First-principles data

We ran GGA-PBEsol on tantalum pentoxide (Ta2O5) (C2/m) and found that its volume is 17.9 Å³ per atom. In the lab, Ta2O5 (Pmmm) shows a volume of 12.73 Å³/atom (diffraction). We ran r2SCAN+rVV10 on BiSF (P63mc) and found that its volume is 21.3 Å³ per atom.